Calculated properties

rev-vdW-DF2 predicts that PdGeSe3 (C2/m) has a volume of 24.5 Å³ per atom.
r2SCAN meta-GGA gives Sr2CuNiGeSi (Pmm2) a volume of 24.1 Å³ per atom.
DFT (PBEsol) predicts that the Mn-Fe-Co compound Mn2Fe2Co (Cm) has a volume of 10.4 Å³ per atom.
SevenNet-0 (machine-learned potential) gives Ag3TeSeS2F (Cm) a volume of 24.4 Å³ per atom.
r2SCAN meta-GGA predicts that CuHg2InSe4 (copper mercury indium selenide) (Cm) has a volume of 26.9 Å³ per atom.
DFT (PBEsol) gives Mg8SbAs3N2 (Amm2) a volume of 17.4 Å³ per atom.
HSE06 hybrid DFT gives HfTiGe2O8 (Imm2) a volume of 10.3 Å³ per atom.
PET-MAD-S 1.6 (machine-learned potential) gives ordered In0.6Al0.4P (Cm) a volume of 23.5 Å³ per atom.
HSE06 hybrid DFT predicts that α-cristobalite GeO2 has a volume of 15.6 Å³ per atom. Experimentally, GeO2 (P42/mnm) has a volume of 9.20 Å³/atom (diffraction).
HSE06 hybrid DFT gives Ga6Al4As5P3Sb2 (C2) a volume of 23.2 Å³ per atom.
HSE06 hybrid DFT gives the Ti-Ir-Ga compound TiIr2Ga (I4/mmm) a volume of 14.2 Å³ per atom.
r2SCAN meta-GGA predicts that Y2NO (R-3m) has a volume of 14.2 Å³ per atom.
r²SCAN+D3(BJ) predicts that HfTaS2Se2 (Cm) has a volume of 22.0 Å³ per atom.
PET-OMAD-S (machine-learned potential) predicts that Y5Bi4S (yttrium bismuth sulfide) (I4/m) has a volume of 28.3 Å³ per atom.
DFT (PBEsol) predicts that tetragonal perovskite SnTiO3 has a volume of 12.9 Å³ per atom.
DFT-LDA predicts that ordered Hf0.5Zr0.25Ti0.25O2 (Imm2) has a volume of 11.7 Å³ per atom.
DFT (PBEsol) predicts that LaYAg2O2 (lanthanum yttrium silver oxide) (Imma) has a volume of 19.2 Å³ per atom.
HSE06 hybrid DFT predicts that CaMnF6 (calcium manganese fluoride) (C2/m) has a volume of 16.0 Å³ per atom.
HSE06 hybrid DFT predicts that Ti6C3SO (C2) has a volume of 11.8 Å³ per atom.
DFT (PBEsol) predicts that Ni2AgSi (P4/mmm) has a volume of 12.1 Å³ per atom.
DFT (PBEsol) predicts that the Sr-Ca-Mg compound SrCa4Mg (P4/mmm) has a volume of 39.1 Å³ per atom.
N12 predicts that PbSnSSe (C2/m) (remark: doubtful: the cell's symmetry or starting geometry may have kept it from a lower structure) has a volume of 26.4 Å³ per atom.
r2SCAN meta-GGA gives Fe3Al2Si3 (P-1) a volume of 12.0 Å³ per atom. In the lab, it shows a volume of 12.54 Å³/atom (293 K, diffraction).
DFT (PBEsol) gives chalcopyrite ZnGeSb2 a volume of 28.1 Å³ per atom.
CHGNet 0.3.0 (machine-learned potential) predicts that U2Co3Si (uranium cobalt silicide) (P63/mmc) has a volume of 14.3 Å³ per atom.
DFT (PBEsol) gives the Ta-Nb compound Ta8Nb (I4/mmm) a volume of 17.7 Å³ per atom.
r2SCAN meta-GGA predicts that BaZn2AsSb (P4/nmm) has a volume of 24.4 Å³ per atom.
PET-OMAD-S (machine-learned potential) gives ordered Cs0.5Li0.5Br (Immm) a volume of 32.9 Å³ per atom.
r2SCAN meta-GGA gives Zr5Te4 (zirconium telluride) (I4/m) a volume of 25.4 Å³ per atom. When Zr5Te4 (I4/m) is measured, the volume is 24.74 Å³/atom (293 K, diffraction).
SevenNet-0+D3(BJ) (machine-learned potential) gives Cs3RbLi4Si2O8 (P1) a volume of 15.4 Å³ per atom.
SevenNet-0 (machine-learned potential) gives CrNi5C2N2 (Cm) (remark: doubtful: it relaxed to a cell whose proportions differ from the given one's by over 8%) a volume of 9.4 Å³ per atom.
r²SCAN-L gives the Hf-Zr-Ga compound HfZr2Ga2 (P4/mbm) a volume of 19.6 Å³ per atom.